Calculations on Mg2V2O7 [P-1] (-1% uniaxial strain along [010]) with HSE06 (remark: doubtful) yield an effective mass of electrons of 4.48 m_0.
Calculations on calcium copper mercury phosphide (Ca3Cu2Hg2P4) [#164] with BEEF-vdW yield a G_Hill of 33.00 GPa, a Hill-averaged Young's modulus of 82.92 GPa, a C11 of 129.7 GPa, a C12 of 41.58 GPa and a C13 of 27.67 GPa.
With r²SCAN, we obtain for aluminum sulfide (Al3S2) [#166] a G_Hill of 11.60 GPa, a Hill-averaged Young's modulus of 33.07 GPa and a Poisson's ratio ν_H in the Hill approximation of 0.425.
With PBEsol, we obtain for chromium gallium carbide (Cr5Ga2C3) [#166] (at p = 12 GPa) a mean atomic volume of 9.8 A^3/atom.
Calculations on TaWSSe3 [P-3m1] (at 6 GPa) with SCAN+rVV10 yield an electronic density of states near the Fermi level (within about 0.4 eV) of 0.325 states/eV per atom.
Calculations on MnRu2Al3 intermetallic [#123] with SevenNet-l3i5 (machine-learned potential) yield a formation enthalpy of -0.57 eV per atom.
Calculations on Be2 Cd3 S1 Se4 [#119] (+3% biaxial strain parallel to (001)) with PBEsol yield an effective mass of electrons of 0.12 m_0.
With AM05, we obtain for C4 Hf5 O1 [#166] (-3% strain along [11-20], no Poisson relaxation) an electronic density of states near the Fermi level (within about 0.2 eV) of 0.271 states/eV per atom.
With HSEsol, we obtain for Au5GaP [P4/mmm] a calculated energy gap of 0.00 eV.
With AM05, we obtain for Hf1 S8 Si1 Ti1 Zr1 [#82] (remark: without LO-TO splitting) a highest optical phonon frequency at Γ of 493 cm-1.
Calculations on scandium aluminum nitride (Sc4Al3N7) [#160] with PET-OMAD-S (machine-learned potential) yield a min. optical phonon freq. at Γ (imag. as negative) of 95.01 cm-1.
With SevenNet-0 (machine-learned potential), we obtain for ScCuOS [R-3m] a G_Hill of 43.67 GPa, a Hill-averaged Young's modulus of 115.4 GPa, a C11 of 164.6 GPa, a C12 of 94.32 GPa, a C13 of 73.67 GPa and a C33 of 161.9 GPa.
Calculations on Co5NiAl6 intermetallic [#65] (same cell size and shape as Ru5NiAl6) with PBEsol yield an electronic density of states near the Fermi level (within about 0.4 eV) of 0.596 states/eV per atom, a near-E_F spin polarization of 11.04 % and a largest atomic spin magnetic moment of 0.488 μB.
With r²SCAN, we obtain for lead tin mercury selenide (Pb3Sn2HgSe6) [#12] a formation enthalpy of -0.48 eV per atom.
Calculations on palladium silver copper selenide (PdAgCuSe4) [#74] with BEEF-vdW yield a mean atomic volume of 22.8 A^3/atom.
Calculations on copper mercury fluoride (CuHgF5) [#12] with r²SCAN (remark: doubtful: it includes the strain energy of another functional's geometry) yield a formation enthalpy of -1.59 eV per atom.
With LDA, we obtain for Cl2 Cr1 F1 In1 [#123] (magnetic moments in a 120° spiral) a largest atomic spin magnetic moment of 2.920 μB and an E − E(FM start) of -6.283 meV per Cr atom.
With PBEsol+U, we obtain for a sheet of ZrNI (on the lattice of UNI) a VBM depth below vacuum of 6.20 eV.
Calculations on C8 Ge7 Nb1 [#156] with revTPSS yield a mean atomic volume of 12.5 A^3/atom.
With PBEsol, we obtain for LuVNO [P4/mmm] (+4.5% biaxial strain in the (001) plane) (remark: doubtful: the gap is so narrow that the bands may be crossed or inverted) a calculated energy gap of 0.02 eV.
Calculations on C5 Nb6 S1 [#162] with SevenNet-0 (machine-learned potential) yield a mean atomic volume of 12.4 A^3/atom.
Calculations on cobalt gallium sulfide (CoGa2S4) [#82] (↑↑ spin arrangement) with MN15-L yield a largest atomic spin magnetic moment of 2.487 μB.
With r²SCAN, we obtain for cesium chromium telluride (CsCrTe2) [#160] ((0001) biaxial strain, ε_∥ = +1%, ε_⊥ = 0) a magnetization M of 0.75 Bohr magnetons per atom.
Calculations on Sn8TeS7 [Cm] with SOGGA yield a m_h* (harmonic average over directions) of 0.925 m_0.
Calculations on CaLaRh4Ge4 [P4/mmm] with HSE06 yield a formation enthalpy of -1.03 eV per atom.
Calculations on hafnium indium telluride (Hf2InTe4) [#10] (uniaxially strained by +3% along [010]) with SCAN+rVV10 yield an electronic density of states near the Fermi level (within about 0.2 eV) of 0.416 states/eV per atom.
With r²SCAN+rVV10, we obtain for Ge3 Pb2 Se5 [#166] a formation enthalpy of -0.34 eV per atom.
Calculations on FeGa12 intermetallic [#204] with SevenNet-l3i5 (machine-learned potential) yield a formation enthalpy of -0.01 eV per atom.
With LDA (VWN), we obtain for AlB2-type CrB2 (+1.5% biaxial strain parallel to (0001)) an electronic density of states near the Fermi level (within about 0.2 eV) of 0.856 states/eV per atom, a mean Fermi velocity ⟨v_F⟩ of 2.807 10⁵ m/s, a near-E_F spin polarization of 17.50 % and a largest atomic spin magnetic moment of 0.138 μB. In the lab, CrB2 (P6/mmm) shows an ordered moment of 0.5 μB (for Cr, in a cycloidal order, by neutron scattering, on a very thin sample).
With PBEsol+U, we obtain for strontium copper fluoride (Sr2CuF6) [#64] (uniaxially strained by +1% along [100]) a largest atomic spin magnetic moment of 0.741 μB.
With AM05, we obtain for KZn2I5 [C2] an effective mass of electrons of 0.40 m_0.
With PET-OMAD-S (machine-learned potential), we obtain for ordered HgBeSe0.5Te1.5 [#156] (+2.4% biaxial strain parallel to (10-10)) a ΔE vs. the undeformed cell of 8.531 meV/atom and a mean in-plane stress σ_∥ (positive = tensile) of 2.135 GPa.